- InAl₄PAs₄ in R3m, -1.5% uniaxial strain along [0001]: OFR2 average volume per atom 23.0 Å3/atom
- TaN in P63/mmc: AM05 average volume per atom 10.5 Å3/atom; vs experimental value: volume = 9.89 Å³/atom (diffraction)